DFT results

As measured, Ba(IO3)2·H2O (C2/c) has b = 7.981 Å (single crystal, 295 K, single-crystal X-ray diffraction, on the paper's own axes). Ba(IO3)2·H2O in C2/c, no. 15 was studied in r2SCAN+D4, where its unit-cell edge length a equals 13.136 Å, its lattice constant b equals 7.947 Å, its c-axis lattice parameter equals 9.001 Å and its crystallographic angle β equals 131.29 deg. Within r2SCANh, CaTa2O6 in Pnma (remark: of the electrons alone, at long wavelengths) is found to have an optical refractive index of 2.08 and a n_max − n_min of 0.163. Experiment gives Sc (P63/mmc) a volume of 24.81 Å³/atom (diffraction). hcp Sc in P63/mmc was studied in r2SCAN+D3, where its volume equals 24.4 Å3/atom. In experiments on B6O (R-3m), the volume is 7.37 Å³/atom (diffraction). B6O in R-3m was studied in LAK, where its volume equals 7.4 Å3/atom.